Relaxed structures from a DFT study of Mg on Zr's site in ZrO2 (P42/nmc)

They can include metastable forms and reference structures, such as a clean host or a free molecule. Learned potentials proposed many of the starting structures, and made any amorphous part.

A periodic cell (MgO40Zr19, charge +2), relaxed in r2SCAN with forces of up to 0.20 eV/Å left:
60
Lattice="3.6008 7.2017 -5.2272 3.6008 7.2017 5.2272 7.2017 -3.6008 -5.2272" pbc="T T T"
O 9.962 2.871 -8.082
O 8.01 4.511 -7.66
Zr 6.269 4.462 -6.591
Zr 9.701 4.534 -6.552
O 6.328 2.738 -5.451
O 10.106 2.787 -5.488
O 6.133 6.224 -5.517
O 13.58 9.987 -5.503
O 9.982 6.299 -5.375
O 8.136 4.527 -5.051
O 8.052 8.043 -5.064
O 8.238 0.998 -4.989
O 11.961 8.062 -5.007
O 4.525 8.113 -4.574
Zr 4.471 6.126 -4.026
Zr 11.737 9.934 -3.964
Zr 8.136 -0.777 -3.896
Zr 4.597 2.654 -3.865
Zr 8.138 2.744 -3.916
Zr 8.081 6.314 -3.9
Zr 8.054 9.8 -3.906
Zr 11.607 6.496 -3.72
O 2.725 2.73 -2.987
O 9.956 2.672 -2.885
O 6.347 2.77 -2.863
O 6.28 6.246 -2.906
O 9.899 9.89 -2.89
O 6.296 -0.966 -2.812
O 9.831 6.38 -2.763
O 6.333 10.1 -2.826
O 4.501 4.508 -2.451
O 8.114 8.13 -2.495
O 8.179 11.784 -2.501
O 4.562 0.934 -2.409
O 8.049 0.957 -2.396
O 8.146 4.51 -2.384
O 11.719 8.168 -2.357
O 4.644 8.355 -1.782
Mg 6.578 7.66 -1.467
Zr 6.312 11.885 -1.485
Zr 6.316 0.837 -1.286
Zr 2.723 0.872 -1.335
Zr 2.743 4.514 -1.294
Zr 6.312 4.456 -1.332
Zr 9.819 8.183 -1.337
Zr 9.87 4.621 -1.228
O 5.284 8.906 -0.582
O 6.432 2.627 -0.254
O 2.665 2.687 -0.29
O 6.264 6.198 -0.219
O 9.947 6.423 -0.183
O 4.514 4.374 0.147
O 7.815 11.475 0.086
O 8.158 4.541 0.24
O 8.025 8.174 0.151
O 4.771 8.231 0.599
Zr 4.598 6.112 1.207
Zr 8.085 6.377 1.265
O 6.316 6.433 2.356
O 4.474 8.28 3.066

A periodic cell (MgO40Zr19), relaxed in r2SCAN with forces of up to 0.38 eV/Å left:
60
Lattice="3.6008 7.2017 -5.2272 3.6008 7.2017 5.2272 7.2017 -3.6008 -5.2272" pbc="T T T"
O 9.877 2.649 -8.045
O 8.124 4.507 -7.554
Zr 6.37 4.494 -6.493
Zr 9.976 4.544 -6.536
O 6.352 2.706 -5.462
O 9.845 2.744 -5.453
O 9.858 6.354 -5.471
O 13.51 9.901 -5.458
O 6.301 6.263 -5.41
O 4.491 4.487 -4.995
O 11.656 8.119 -4.988
O 8.148 0.923 -4.911
O 8.08 4.524 -4.884
O 8.036 8.083 -4.936
Zr 4.789 2.682 -3.97
Zr 11.406 6.311 -3.976
Zr 8.097 -0.914 -3.906
Zr 8.228 2.719 -3.871
Zr 4.428 6.283 -3.911
Zr 8.115 9.873 -3.876
Zr 11.71 9.883 -3.923
Zr 7.954 6.31 -3.829
O 6.309 10.094 -2.937
O 6.278 -0.786 -2.841
O 6.424 2.725 -2.803
O 10.031 2.729 -2.82
O 6.176 6.118 -2.822
O 9.763 6.301 -2.801
O 9.951 9.788 -2.832
O 11.764 7.863 -2.357
O 4.479 8.139 -2.406
O 8.212 11.692 -2.354
O 8.137 0.975 -2.31
O 4.432 1.161 -2.332
O 4.381 4.251 -2.34
O 8.118 4.483 -2.257
O 8.014 8.105 -2.349
Mg 6.238 7.961 -1.378
Zr 6.385 11.74 -1.368
Zr 6.316 0.974 -1.315
Zr 6.243 4.525 -1.268
Zr 9.954 4.511 -1.298
Zr 9.805 8.052 -1.322
Zr 2.719 0.822 -1.212
Zr 2.648 4.573 -1.205
O 2.676 2.69 -0.385
O 6.31 9.789 -0.393
O 6.242 2.725 -0.201
O 6.31 6.318 -0.178
O 10.002 6.254 -0.237
O 0.934 0.85 0.26
O 4.468 4.54 0.278
O 8.117 4.49 0.308
O 4.318 8.099 0.274
O 8.35 8.058 0.302
O 6.297 9.807 1.1
Zr 4.625 6.343 1.272
Zr 8.094 6.298 1.29
O 6.35 6.368 2.442
O 4.596 8.325 2.864

A periodic cell (MgO96Zr47), relaxed in r2SCAN:
144
Lattice="0 -7.2017 10.4544 7.2017 -10.8025 0 7.2017 10.8025 0" pbc="T T T"
O 0.836 0.881 0.239
O 4.549 0.874 0.242
O 8.066 -6.356 0.281
O 4.512 -6.266 0.286
O 4.539 -2.685 0.271
O 8.149 -2.742 0.272
O 11.628 -2.74 0.272
O 8.155 0.93 0.263
O 11.627 0.93 0.26
O 4.51 4.447 0.283
O 8.059 4.538 0.285
O 8.041 8.116 0.272
Zr 8.078 -4.558 1.317
Zr 11.689 -4.558 1.318
Zr 4.477 -4.47 1.319
Zr 0.891 -0.882 1.331
Zr 4.473 -0.885 1.334
Zr 8.071 -0.899 1.269
Zr 11.693 -0.9 1.266
Zr 4.47 2.636 1.349
Zr 8.086 2.729 1.329
Zr 11.684 2.729 1.327
Zr 8.093 6.334 1.323
Zr 8.097 -8.163 1.353
O 2.685 -4.506 2.348
O 6.274 -4.51 2.348
O 2.683 -1.002 2.333
O 6.296 -0.907 2.336
O 9.886 -0.909 2.256
O 13.472 -0.911 2.337
O 6.293 6.291 2.349
O 6.286 -8.088 2.361
O 9.883 -7.987 2.377
O 9.883 -4.557 2.374
O 6.282 2.709 2.357
O 9.886 2.702 2.354
O 8.092 -9.924 2.83
O 4.471 0.88 2.833
O 4.474 -6.3 2.89
O 8.058 -6.265 2.878
O 0.87 -2.713 2.912
O 4.494 -2.708 2.909
O 8.092 -2.721 2.877
O 11.674 -2.726 2.878
O 8.083 0.893 2.871
O 11.685 0.894 2.87
O 4.506 4.537 2.88
O 8.092 4.503 2.89
Mg 2.678 0.757 3.783
Zr 6.333 -9.947 3.874
Zr 6.274 -6.274 3.903
Zr 9.883 -6.275 3.868
Zr 2.682 -6.24 3.934
Zr 6.302 -2.713 3.915
Zr 9.881 -2.702 3.917
Zr 13.465 -2.71 3.915
Zr 6.229 0.86 3.874
Zr 9.883 0.899 3.892
Zr 6.295 4.535 3.905
Zr 2.681 -2.613 3.96
O 6.161 -11.742 4.932
O 9.888 -8.249 4.872
O 6.39 -0.942 4.933
O 9.878 -0.911 4.904
O 6.214 -8.079 4.965
O 2.676 -4.453 4.973
O 6.273 -4.5 4.97
O 9.881 -4.518 4.971
O 13.492 -4.496 4.973
O 2.687 -0.841 5.026
O 6.344 2.727 4.961
O 9.881 2.721 4.954
O 8.079 -6.325 5.443
O 11.685 -6.318 5.445
O 4.422 -9.899 5.51
O 7.822 -9.939 5.502
O 4.444 -6.278 5.502
O 0.863 -2.666 5.518
O 4.499 -2.675 5.514
O 8.118 -2.737 5.514
O 11.644 -2.735 5.514
O 4.749 0.865 5.508
O 8.135 0.904 5.514
O 8.113 4.524 5.503
O 9.884 -8.256 6.354
Zr 8.132 -11.674 6.51
Zr 4.411 -8.101 6.483
Zr 7.792 -8.13 6.459
Zr 8.112 -4.527 6.5
Zr 11.658 -4.525 6.502
Zr 4.44 -0.877 6.501
Zr 8.051 -0.898 6.534
Zr 11.715 -0.898 6.536
Zr 4.775 2.675 6.459
Zr 8.158 2.701 6.482
Zr 0.868 -4.486 6.558
Zr 4.501 -4.49 6.56
O 9.881 -0.945 7.542
O 6.341 -11.641 7.574
O 2.682 -8.102 7.602
O 6.139 -8.109 7.617
O 6.349 -4.596 7.566
O 13.421 -4.588 7.571
O 2.684 -4.471 7.582
O 9.883 -4.525 7.612
O 6.226 -0.833 7.576
O 6.429 2.7 7.617
O 9.887 -11.702 7.654
O 8.067 -13.566 8.132
O 4.47 -9.971 8.127
O 8.166 -9.704 8.092
O 11.605 -9.693 8.095
O 8.169 -6.522 8.076
O 11.606 -6.513 8.075
O 0.896 -6.232 8.117
O 4.474 -6.242 8.118
O 4.505 -2.763 8.128
O 8.062 -2.678 8.119
O 11.705 -2.677 8.12
O 8.097 0.834 8.131
Zr 2.683 -9.896 9.15
Zr 6.299 -9.908 9.139
Zr 2.683 -6.311 9.141
Zr 6.306 -6.309 9.135
Zr 13.464 -6.308 9.132
Zr 9.885 -2.635 9.123
Zr 6.265 0.897 9.139
Zr 6.282 -13.514 9.186
Zr 9.886 -10.024 9.239
Zr 9.886 -6.191 9.22
Zr 2.687 -2.787 9.159
Zr 6.286 -2.707 9.189
O 9.892 -8.105 9.986
O 6.233 -15.324 10.184
O 9.889 -11.801 10.246
O 6.336 -11.7 10.185
O 2.69 -8.098 10.198
O 6.385 -8.108 10.178
O 13.403 -8.105 10.184
O 2.692 -4.555 10.232
O 6.34 -4.52 10.181
O 9.889 -4.413 10.217
O 6.236 -0.894 10.187
O 9.888 -0.873 10.196

A periodic cell (MgO40Zr19, charge +1, atomic moments summing to 0.9 μB), relaxed in r2SCAN with forces of up to 0.29 eV/Å left:
60
Lattice="3.6008 7.2017 -5.2272 3.6008 7.2017 5.2272 7.2017 -3.6008 -5.2272" pbc="T T T"
O 9.919 2.666 -8.035
O 8.129 4.52 -7.564
Zr 6.356 4.515 -6.556
Zr 9.927 4.541 -6.48
O 9.946 2.716 -5.465
O 6.173 6.281 -5.466
O 6.291 2.759 -5.445
O 9.922 6.35 -5.421
O 13.531 9.988 -5.428
O 8.114 0.986 -4.976
O 8.119 4.546 -4.955
O 11.925 8.017 -4.972
O 8.038 8.088 -5.035
O 4.451 8.083 -4.577
Zr 8.008 -0.784 -3.91
Zr 4.604 2.647 -3.863
Zr 8.134 2.756 -3.909
Zr 4.488 6.116 -3.894
Zr 8.035 6.346 -3.89
Zr 8.244 9.828 -3.929
Zr 11.787 9.854 -3.92
Zr 11.587 6.276 -3.819
O 2.698 2.599 -3.08
O 9.946 2.721 -2.852
O 6.338 10.017 -2.938
O 6.266 -0.852 -2.823
O 6.347 2.705 -2.822
O 6.274 6.175 -2.843
O 9.811 6.275 -2.8
O 9.966 9.899 -2.835
O 8.112 8.122 -2.473
O 8.108 0.93 -2.381
O 4.544 0.952 -2.364
O 8.19 11.772 -2.395
O 4.477 4.424 -2.345
O 8.092 4.457 -2.315
O 11.671 8.051 -2.346
O 4.532 8.185 -2.332
O 6.328 9.831 -1.472
Mg 6.373 7.821 -1.387
Zr 6.357 11.926 -1.385
Zr 2.749 0.91 -1.329
Zr 6.339 0.873 -1.322
Zr 2.653 4.517 -1.273
Zr 6.283 4.493 -1.262
Zr 9.826 4.575 -1.259
Zr 9.807 8.162 -1.311
O 2.589 2.691 -0.282
O 6.353 2.631 -0.186
O 6.285 6.234 -0.192
O 9.938 6.357 -0.201
O 4.491 4.44 0.248
O 8.088 8.138 0.214
O 7.86 11.571 0.235
O 8.119 4.501 0.295
O 4.489 8.146 0.306
Zr 4.572 6.266 1.245
Zr 8.061 6.34 1.279
O 6.326 6.405 2.383
O 4.471 8.204 3.08

A periodic cell (MgO40Zr19, charge +1, atomic moments summing to 0.9 μB), relaxed in r2SCAN with forces of up to 0.26 eV/Å left:
60
Lattice="3.6008 7.2017 -5.2272 3.6008 7.2017 5.2272 7.2017 -3.6008 -5.2272" pbc="T T T"
O 10.077 2.878 -8.03
O 8.134 4.468 -7.593
Zr 6.38 4.455 -6.597
Zr 9.848 4.547 -6.359
O 6.31 2.743 -5.455
O 9.81 2.659 -5.476
O 13.566 9.938 -5.468
O 6.201 6.166 -5.449
O 9.858 6.42 -5.412
O 8.04 0.949 -5.046
O 8.172 4.551 -4.975
O 7.939 8.113 -5.01
O 11.872 8.071 -5.039
O 4.627 8.052 -4.598
Zr 4.497 6.086 -4.052
Zr 8.178 -0.824 -3.994
Zr 4.62 2.593 -3.883
Zr 8.127 2.706 -3.946
Zr 11.613 6.298 -3.905
Zr 8.04 6.373 -3.858
Zr 8.207 9.866 -3.927
Zr 11.853 9.902 -3.907
O 6.411 10.291 -3.128
O 9.997 9.887 -2.863
O 6.399 -1.08 -2.825
O 9.883 2.635 -2.843
O 6.357 2.737 -2.833
O 6.208 6.321 -2.798
O 9.88 6.329 -2.799
O 4.472 4.4 -2.456
O 8.153 8.159 -2.455
O 4.616 0.866 -2.384
O 8.053 0.904 -2.439
O 8.078 4.56 -2.353
O 11.793 8.103 -2.445
O 8.229 11.802 -2.398
O 4.834 8.859 -1.765
Zr 6.328 11.778 -1.498
Zr 2.734 0.838 -1.33
Zr 6.369 0.931 -1.309
Zr 6.251 4.528 -1.277
Zr 9.837 4.53 -1.287
Zr 2.728 4.551 -1.302
Mg 6.659 7.743 -1.304
Zr 9.93 8.118 -1.34
O 5.55 9.563 -0.828
O 2.531 2.703 -0.502
O 6.328 2.669 -0.22
O 9.954 6.299 -0.228
O 6.251 6.255 -0.145
O 7.742 11.425 0.142
O 4.481 4.469 0.18
O 8.13 8.085 0.174
O 8.125 4.489 0.262
O 4.104 8.044 0.519
Zr 4.601 6.265 1.336
Zr 8.176 6.29 1.312
O 6.292 9.607 2.016
O 6.405 6.355 2.395
O 4.473 7.989 3.072

A periodic cell (MgO96Zr47, charge +2), relaxed in r2SCAN:
144
Lattice="0 -7.2017 10.4544 7.2017 -10.8025 0 7.2017 10.8025 0" pbc="T T T"
O 8.102 -2.694 0.246
O 4.471 0.899 0.242
O 11.74 0.901 0.25
O 8.097 8.027 0.241
O 4.531 -6.316 0.275
O 8.123 -6.267 0.261
O 4.487 -2.714 0.265
O 11.763 -2.688 0.274
O 8.105 0.894 0.259
O 4.469 4.489 0.264
O 8.113 4.479 0.262
O 0.963 0.901 0.561
Zr 4.503 -4.499 1.304
Zr 8.066 -4.468 1.315
Zr 11.753 -4.518 1.279
Zr 0.936 -1.028 1.292
Zr 4.525 -0.904 1.315
Zr 8.085 -0.907 1.288
Zr 11.747 -0.9 1.306
Zr 8.094 2.678 1.291
Zr 11.705 2.7 1.312
Zr 8.114 6.247 1.32
Zr 8.15 -8.007 1.362
Zr 4.468 2.687 1.36
O 9.89 -0.902 2.305
O 9.88 2.719 2.34
O 6.309 -8.194 2.392
O 2.706 -4.543 2.362
O 6.278 -4.458 2.354
O 9.923 -4.527 2.356
O 6.323 -1.002 2.358
O 2.71 -0.939 2.353
O 13.576 -0.677 2.371
O 6.305 2.754 2.366
O 6.334 6.366 2.355
O 9.934 -7.925 2.46
O 4.594 0.875 2.763
O 4.525 -6.348 2.891
O 8.049 -6.254 2.858
O 0.891 -2.678 2.887
O 4.482 -2.719 2.901
O 8.133 -2.744 2.877
O 11.746 -2.605 2.883
O 8.055 0.9 2.862
O 11.603 0.905 2.858
O 8.11 4.523 2.905
O 4.564 4.595 2.852
O 8.214 -9.718 3.394
Zr 9.922 -6.114 3.803
Mg 3.053 0.417 3.828
Zr 6.089 -9.913 3.943
Zr 2.724 -6.306 3.932
Zr 6.293 -6.346 3.941
Zr 2.699 -2.756 3.915
Zr 6.303 -2.714 3.93
Zr 9.923 -2.617 3.883
Zr 6.255 0.903 3.914
Zr 9.811 0.904 3.912
Zr 6.325 4.437 3.892
Zr 13.504 -2.769 3.99
O 8.876 -9.149 4.571
O 6.459 -11.663 4.986
O 6.402 -4.572 4.962
O 13.319 -4.627 4.96
O 2.737 -4.523 5.003
O 9.958 -4.379 4.953
O 6.261 -0.862 4.955
O 9.919 -0.883 4.959
O 6.276 2.691 5.017
O 9.924 2.687 4.968
O 6.375 -8.118 5.056
O 2.641 -1.078 5.064
O 11.37 -6.492 5.442
O 4.386 0.928 5.445
O 4.549 -9.915 5.483
O 4.523 -6.32 5.504
O 8.331 -6.343 5.463
O 0.772 -2.859 5.507
O 4.612 -2.736 5.513
O 8.057 -2.671 5.486
O 11.806 -2.677 5.521
O 8.123 0.9 5.49
O 8.107 4.473 5.54
O 8.355 -9.791 5.755
Zr 8.123 -11.9 6.545
Zr 4.45 -8.105 6.544
Zr 11.673 -4.564 6.491
Zr 8.098 -4.472 6.499
Zr 4.464 -0.906 6.514
Zr 11.791 -8.166 6.606
Zr 0.904 -4.592 6.633
Zr 4.483 -4.512 6.566
Zr 8.076 -0.897 6.553
Zr 11.713 -0.922 6.582
Zr 8.116 2.657 6.561
Zr 7.963 -7.941 6.711
O 9.897 -8.066 7.427
O 6.312 -11.715 7.601
O 9.893 -11.685 7.627
O 2.691 -8.104 7.594
O 9.888 -4.559 7.558
O 2.69 -4.484 7.629
O 6.308 -4.515 7.573
O 13.482 -4.496 7.583
O 6.279 -0.892 7.572
O 9.894 -0.92 7.571
O 6.348 2.686 7.634
O 6.188 -8.044 7.674
O 8.109 -13.478 8.1
O 4.488 -9.932 8.1
O 8.049 -9.818 8.114
O 4.452 -6.253 8.122
O 8.059 -6.328 8.128
O 11.742 -6.316 8.081
O 4.489 -2.706 8.109
O 8.099 -2.722 8.092
O 11.684 -2.716 8.111
O 4.498 0.925 8.1
O 8.104 0.874 8.105
O 0.897 -6.273 8.23
Zr 9.867 -9.91 9.119
Zr 9.917 -6.296 9.112
Zr 6.29 -2.732 9.131
Zr 9.893 -2.717 9.146
Zr 6.283 -13.515 9.152
Zr 2.699 -9.938 9.152
Zr 6.275 -9.917 9.172
Zr 2.709 -6.291 9.23
Zr 6.233 -6.293 9.191
Zr 13.477 -6.297 9.212
Zr 2.719 -2.681 9.199
Zr 6.296 0.871 9.166
O 9.935 -8.1 10.115
O 6.354 -15.298 10.216
O 6.303 -11.708 10.208
O 9.932 -11.666 10.209
O 2.662 -8.134 10.192
O 6.279 -8.1 10.228
O 13.558 -8.116 10.219
O 6.288 -4.5 10.209
O 9.927 -4.52 10.176
O 6.276 -0.944 10.192
O 9.922 -0.932 10.192
O 2.674 -4.492 10.265

A periodic cell (MgO40Zr19, charge +2), relaxed in HSE06 with forces of up to 0.27 eV/Å left:
60
Lattice="3.6008 7.2017 -5.2272 3.6008 7.2017 5.2272 7.2017 -3.6008 -5.2272" pbc="T T T"
O 9.957 2.867 -8.097
O 8.007 4.51 -7.649
Zr 6.264 4.465 -6.595
Zr 9.692 4.532 -6.549
O 6.326 2.745 -5.465
O 10.107 2.779 -5.499
O 6.126 6.225 -5.539
O 13.59 9.987 -5.522
O 9.967 6.305 -5.381
O 8.042 8.046 -5.055
O 8.244 1 -4.977
O 8.143 4.526 -5.04
O 11.958 8.066 -4.983
O 4.527 8.116 -4.561
Zr 4.468 6.131 -4.04
Zr 11.74 9.936 -3.966
Zr 8.136 -0.773 -3.905
Zr 4.599 2.657 -3.862
Zr 8.135 2.742 -3.916
Zr 8.088 6.316 -3.903
Zr 8.047 9.802 -3.912
Zr 11.611 6.497 -3.702
O 2.731 2.733 -2.992
O 9.95 2.657 -2.901
O 6.347 2.771 -2.876
O 6.288 6.229 -2.934
O 9.895 9.894 -2.902
O 6.33 10.122 -2.857
O 6.296 -0.964 -2.817
O 9.831 6.381 -2.765
O 8.124 8.135 -2.498
O 8.18 11.795 -2.497
O 4.561 0.938 -2.395
O 8.045 0.958 -2.386
O 4.505 4.508 -2.442
O 8.154 4.508 -2.369
O 11.713 8.16 -2.342
O 4.621 8.345 -1.726
Mg 6.584 7.641 -1.462
Zr 6.315 11.896 -1.494
Zr 6.312 0.833 -1.288
Zr 2.716 0.874 -1.338
Zr 6.315 4.443 -1.339
Zr 2.747 4.512 -1.288
Zr 9.819 8.189 -1.338
Zr 9.873 4.633 -1.218
O 5.258 8.883 -0.578
O 6.435 2.627 -0.271
O 2.663 2.688 -0.303
O 6.275 6.165 -0.211
O 9.946 6.428 -0.195
O 7.817 11.482 0.096
O 4.508 4.375 0.152
O 8.052 8.168 0.177
O 8.179 4.537 0.255
O 4.762 8.242 0.584
Zr 4.604 6.109 1.204
Zr 8.095 6.374 1.271
O 6.321 6.442 2.341
O 4.471 8.289 3.076

A periodic cell (MgO40Zr19, charge +2), relaxed in DD-RSH-CAM with forces of up to 0.20 eV/Å left:
60
Lattice="3.6008 7.2017 -5.2272 3.6008 7.2017 5.2272 7.2017 -3.6008 -5.2272" pbc="T T T"
O 9.949 2.863 -8.113
O 8.009 4.512 -7.632
Zr 6.265 4.466 -6.596
Zr 9.693 4.53 -6.54
O 6.326 2.742 -5.481
O 10.106 2.776 -5.514
O 6.122 6.224 -5.549
O 13.6 9.989 -5.534
O 9.965 6.312 -5.391
O 8.241 1.001 -4.964
O 8.152 4.526 -5.023
O 8.039 8.046 -5.04
O 11.956 8.067 -4.97
O 4.525 8.121 -4.551
Zr 4.469 6.143 -4.039
Zr 11.733 9.938 -3.963
Zr 8.136 -0.77 -3.908
Zr 4.595 2.659 -3.866
Zr 8.141 2.743 -3.916
Zr 8.09 6.318 -3.897
Zr 8.046 9.798 -3.911
Zr 11.617 6.495 -3.694
O 2.731 2.731 -3.006
O 9.953 2.647 -2.919
O 6.347 2.783 -2.899
O 6.287 6.233 -2.939
O 9.895 9.888 -2.913
O 6.327 10.131 -2.868
O 6.299 -0.959 -2.821
O 9.829 6.382 -2.776
O 8.115 8.136 -2.48
O 8.185 11.801 -2.489
O 4.565 0.944 -2.385
O 8.046 0.96 -2.375
O 4.501 4.509 -2.437
O 8.151 4.507 -2.354
O 11.715 8.147 -2.327
O 4.624 8.337 -1.702
Mg 6.577 7.63 -1.465
Zr 6.319 11.909 -1.5
Zr 6.312 0.837 -1.29
Zr 2.716 0.87 -1.342
Zr 6.307 4.441 -1.348
Zr 2.749 4.509 -1.282
Zr 9.817 8.185 -1.343
Zr 9.872 4.639 -1.218
O 5.256 8.856 -0.567
O 6.44 2.633 -0.291
O 2.664 2.684 -0.313
O 6.275 6.164 -0.225
O 9.946 6.428 -0.2
O 7.823 11.488 0.1
O 4.505 4.37 0.163
O 8.057 8.165 0.188
O 8.192 4.536 0.271
O 4.747 8.242 0.576
Zr 4.607 6.106 1.195
Zr 8.094 6.372 1.275
O 6.32 6.447 2.327
O 4.47 8.295 3.09
